First-principles data

According to PBE+D3(BJ), ordered WS0.25Se1.75 (P3m1) (biaxial ε∥ = -2.4%, (0001) plane) has a me* of 0.42 m₀.
According to MACE-MPA-0 (machine-learned potential), Cd3S2Se (Cm) (-2.25% biaxial (100) strain at constant perpendicular cell length) has a strain energy Es of 9.229 meV/atom and an average in-plane normal stress (+ tensile, − compressive) of -2.503 GPa.
At the DFT-PBE level, Ni8In3Bi (P-6m2) shows a DOS near EF (about ±0.4 eV) of 0.745 states/eV per atom.
According to DFT-PBEsol, TaMo2 (I4/mmm) has a theoretical density of 12.93 g cm⁻³, a mean NN distance of 2.727 angstrom, an a-axis length of 3.167 angstrom, a length of lattice vector c of 9.549 angstrom and an average nearest-neighbor distance at the 8-coordinate Mo site of 2.737 angstrom.
At the DFT (LDA) level, TiF2Cl2 (Cmmm) (biaxial ε∥ = -1%, (010) plane) (remark: doubtful) shows a me* of 1.27 m₀.
According to DFT (r2SCAN), SrNbO3 (Pm-3m) (fixed SrFeO3 cell) has a calculated Eg of 0.00 eV.
At the PBE+D3 level, Al2NP (R3m) (-3% uniaxial strain along [1-100], other dimensions held) shows a strain energy Es of 7.795 meV/atom and a longitudinal stress in uniaxial tension (+) or compression (−) of -5.715 GPa.
According to DFT-PBEsol, Tl3CeF6 (Fm-3m) (at 2 GPa) has a magnetization M of 0.08 Bohr magnetons per atom.
According to PBE+D3(BJ), Nb2O5 (P21/m) (+2.4% uniaxial strain along [100]) (remark: doubtful) has a hole eff. mass (directional harmonic avg.) of 2.299 m₀.
At the PET-OMat-S+D3(BJ) (machine-learned potential) level, CaMgSi (Pnma) (+0.8% uniaxial deformation along [001]) shows an average volume per atom of 21.9 Å³ per atom. When unstrained CaMgSi (Pnma) is measured, the volume is 22.68 Å³/atom (100 K, diffraction).
According to CHGNet 0.3.0 (machine-learned potential), Li3Fe3TeO8 (R-3m) (+0.8% uniaxial deformation along [0001]) has an average volume per atom of 11.0 Å³ per atom.
At the DFT-PBEsol level, orthorhombic CaH2 shows an average volume per atom of 11.4 Å³ per atom. When CaH2 (Pnma) is measured, the volume is 11.98 Å³/atom (diffraction).